Calculated properties

pyrite iron disulphide (Pa-3, no. 205), at p = 10 GPa by r2SCAN (remark: without LO-TO splitting) → maximum zone-center phonon frequency (no LO-TO splitting) 480 cm⁻¹; vs measured: FeS2 (pyrite, cubic, Pa-3) at ambient pressure: highest zone-centre phonon 430 cm⁻¹ (single crystal, 300 K, micro-Raman)